Computed values

double perovskite strontium copper tungstate; AM05 (remark: doubtful); density of states within about 0.2 eV of the Fermi energy: 0.191 states/eV per atom; spin polarization near the Fermi level: -6.54 %
Cd3In2SnO8 (space group Cm, no. 8); PBEsol (remark: doubtful: the gap is so narrow that the bands may be crossed or inverted); theoretical smallest direct gap: 0.275 eV
magnetite (Fe3O4) (space group Fd-3m); PBEsol; lattice constant a: 8.266 Å; volumetric mass density: 5.445 g/cm3; nearest-neighbor distance averaged over all atoms: 1.905 Å; shortest O–X distance (X in the first shell): 1.855 Å; maximum first-shell bond length around oxygen: 2.030 Å; vs experiment: a = 8.39 Å, density 5.2 g/cm³ (inverse spinel)
Au2PbBi2 (space group Cmcm, no. 63), at the lattice parameters of Au2PbSb2; PBE; density of states within about 0.2 eV of the Fermi energy: 0.530 states/eV per atom
thiospinel CuTi2S4 (space group Fd-3m, no. 227), +1% equibiaxial strain in (001); LDA; E_strain: 1.651 meV per atom; average in-plane stress (tensile positive): 1.500 GPa
LiInTe2 (space group P-4m2); revPBE; cell volume per atom: 35.0 Å^3/atom
Zn2Fe2Nb2O9 (space group Cc); PBE+U; lattice constant a: 9.159 Å; b: 5.292 Å; lattice parameter c: 14.51 Å; lattice angle β of the conventional cell: 90.80 deg
Ti2MnOs (space group Fm-3m, no. 225), external pressure of 6 GPa; SevenNet-0 (machine-learned potential) (remark: without LO-TO splitting); highest phonon wavenumber at q = 0 (without LO–TO splitting): 260 cm^-1